Computed values

According to PET-OMat-S (machine-learned potential), Y₂GaAlP₄ (Cm, #8) has a mean atomic volume of 25.8 Å^3/atom.

According to r2SCAN, SnSi₃C₂Ge₂ (Pmm2, #25) (+0.8% biaxial strain in the (001) plane) has a mean atomic volume of 16.6 Å^3/atom.

According to AM05, Mn₃InC (Pm3̄m, #221) (spins alternating (111) planes) has a mean atomic volume of 11.6 Å^3/atom.

According to PBE, Ba₂PbHf₃O₉ (P4/mmm, #123) has a mean atomic volume of 14.7 Å^3/atom.

At the PET-MAD-S 1.6 (machine-learned potential) level, ordered Hf₀.₂₅Ti₀.₇₅Si (Pm, #6) shows a mean atomic volume of 15.4 Å^3/atom.

At the vdW-DF-cx level, Ga₂NAs (Cm, #8) (-0.5% biaxial strain in the (001) plane) shows a mean atomic volume of 17.0 Å^3/atom.

At the PBE level, Ba₂ZrSnO₆ (P4/mmm, #123) (-1.2% biaxial strain in the (001) plane) shows a mean atomic volume of 14.6 Å^3/atom.

According to PBEsol, Ge₅SSe₂Te₂ (P1, #1) (Cm order with 0% unlike pairs) has a mean atomic volume of 23.2 Å^3/atom.

At the PBE level, Ba₂TiSnO₆ (P4/mmm, #123) shows a mean atomic volume of 13.8 Å^3/atom.

According to PET-MAD-S 1.6+D3(BJ) (machine-learned potential), CuInS₂ (copper indium sulfide) (R3m, #160) has a mean atomic volume of 19.2 Å^3/atom. In experiments on CuInS2 (I-42d), the volume is 21.22 Å³/atom (diffraction).

According to PET-OMat-S (machine-learned potential), pyrargyrite silver thioantimonite (at 2 GPa) has a mean atomic volume of 21.9 Å^3/atom. As measured, Ag3SbS3 (R3c) at ambient pressure has a volume of 21.94 Å³/atom (diffraction).

At the PBE level, delafossite LaCuO₂ (R3̄m, #166) (+0.75% biaxial strain in the (0001) plane) shows a mean atomic volume of 18.5 Å^3/atom. In experiments on unstrained LaCuO2 (R-3m), the volume is 18.10 Å³/atom (diffraction).

At the PBEsol level, ZrNb5CN5 (P4mm) shows a mean atomic volume of 10.8 Å^3/atom.

At the PET-OMat-S (machine-learned potential) level, ThIn₄C₄ (I4/m, #87) shows a mean atomic volume of 16.6 Å^3/atom.

According to PBEsol, NiW (Pmm2) (-0.5% biaxial strain in the (001) plane) has a mean atomic volume of 13.0 Å^3/atom.

According to PET-OMat-S (machine-learned potential), NaVO₂ (C2/m, #12) has a mean atomic volume of 11.1 Å^3/atom.

At the PBEsol level, Sr₂ZrSnO₆ (P4mm, #99) shows a mean atomic volume of 13.8 Å^3/atom.

According to PBEsol, Au4AsF (P-43m) has a mean atomic volume of 23.5 Å^3/atom.

According to MACE-MPA-0 (machine-learned potential), HfCo₅NiGe₆ (Cmm2, #35) (at 10 GPa) has a mean atomic volume of 12.7 Å^3/atom.

At the vdW-DF-cx level, rocksalt tantalum carbide (Fm3̄m, #225) shows a mean atomic volume of 11.1 Å^3/atom. In experiments on it, the volume is 11.04 Å³/atom (diffraction).

At the PET-OMAD-S (machine-learned potential) level, AuCuSb (Pmm2) (-1.5% biaxial strain in the (001) plane) shows a mean atomic volume of 18.0 Å^3/atom.

According to PBEsol, Lu2GaAlO6 (R3) has a mean atomic volume of 11.1 Å^3/atom.

At the PBE level, V₇CrAs₂P₄ (Cmcm, #63) shows a mean atomic volume of 13.7 Å^3/atom.

At the PBE level, NiV₂ (Fm3̄m, #225) shows a mean atomic volume of 14.5 Å^3/atom.